| Compound | Symmetry | System | Theory | Remark | Result | experimental value |
|---|---|---|---|---|---|---|
| anti-ThCr2Si2-type Er2BiO2 | - | under an applied pressure of 12 GPa | GGA-PBEsol | - | cell length a 3.681 Å; cell parameter along the c axis 12.54 Å; density ρ 11.25 g/cm3; mean NN distance 2.378 Å; shortest O–X distance (X in the first shell) 2.147 Å; longest O bond length in the first coordination shell 2.147 Å | Er2BiO2 (I4/mmm) at ambient pressure: a = 3.845 Å (powder) |
| TaAl2 | P6_222 | - | AM05 | - | atomic volume 16.4 Å3/atom | - |
| AgCu3O8 | Amm2 | - | SevenNet-0 (machine-learned potential) | doubtful: it includes the strain energy of another functional's geometry | formation energy per atom 0.05 eV per atom | - |
| Y2TaNbO8 | P2 | under an applied pressure of 12 GPa | MACE-MPA-0+D3(BJ) (machine-learned potential) | - | atomic volume 11.6 Å3/atom | - |
| rock-salt ZrC | Fm-3m | - | PET-MAD-S 1.6 (machine-learned potential) | - | atomic volume 13.2 Å3/atom | volume = 12.98 Å³/atom (298 K, diffraction) |
| SnGeTe2 | Pmn2_1 | - | rVV10 | - | cell length a 4.399 Å; b-axis length 12.26 Å; cell parameter along the c axis 4.747 Å; density ρ 5.794 g/cm3; mean NN distance 2.912 Å; shortest Te–X distance (X in the first shell) 2.807 Å | - |
| Ti2Nb3VN6 | Cm | (001) in-plane biaxial strain of -1% | GGA-PBE | - | atomic volume 10.0 Å3/atom | - |
| CoNi4Si10 | Immm | - | GGA-PBEsol | - | atomic volume 12.8 Å3/atom | - |
| Mo6SiAs | Pm-3 | - | revPBE | - | mean density of states in a window of roughly ±0.2 eV centred on E_F 0.511 states/eV per atom | - |
| PtPdSi | F-43m | under uniaxial strain of -3% in the [001] direction | r²SCAN | - | lowest zone-centre optic mode frequency (negative when imaginary) 169.3 1/cm | - |
| AlGaP2 | P-4m2 | - | LDA | without LO-TO splitting | highest-frequency Γ mode without LO–TO splitting 447 1/cm | - |
| As2Te3 | C2/m | - | PBE+D3(BJ) | without LO-TO splitting | highest-frequency Γ mode without LO–TO splitting 190 1/cm | highest zone-centre phonon = 200 cm⁻¹ (alpha, monoclinic, powder, 300 K, Raman spectroscopy) |
| AlP | P-6m2 | - | LAK | - | atomic volume 16.6 Å3/atom | - |
| Pd2Cd | P6_3/mmc | - | PET-MAD-S 1.6 (machine-learned potential) | - | lowest zone-centre optic mode frequency (negative when imaginary) -59.95 1/cm | - |
| HgZnS2 | P6_3mc | - | GGA-PBEsol | - | formation energy per atom -0.46 eV per atom | - |
| CsPbF3 | Amm2 | - | vdW-DF-cx | - | theoretical E_gap 3.10 eV | - |
| Zr3Ag3Zn2 | Pmm2 | - | PET-OMat-S (machine-learned potential) | - | formation energy per atom 0.00 eV per atom | - |
| Cu2ZnSnS4 | I-4 | - | GGA-PBEsol | - | formation energy per atom -0.50 eV per atom | formation enthalpy = -0.6058 eV/atom |
| gamma-MoC | P-6m2 | - | GGA-PBEsol | - | mean density of states in a window of roughly ±0.2 eV centred on E_F 0.210 states/eV per atom; average Fermi velocity 5.747 10⁵ m/s | - |
| LaMnAu2 | P4/mmm | - | r²SCAN | - | net magnetization 1.07 μ_B/atom | - |
| ZrSi2O6 | C222 | - | GGA-PBEsol | - | atomic volume 17.1 Å3/atom | - |
| WCrN2 | P3m1 | - | GGA-PBE | - | atomic volume 11.2 Å3/atom | - |
| InAlPSb | P-4m2 | in the InAlAsSb lattice | HSE | - | theoretical E_gap 0.77 eV | - |
| 1T-SnSe2 | P-3m1 | under uniaxial strain of +3% in the [1-100] direction | SevenNet-0+D3(BJ) (machine-learned potential) | - | energy relative to the unstrained structure 4.049 meV per atom; axial stress under uniaxial loading (tensile positive) 1.742 GPa | - |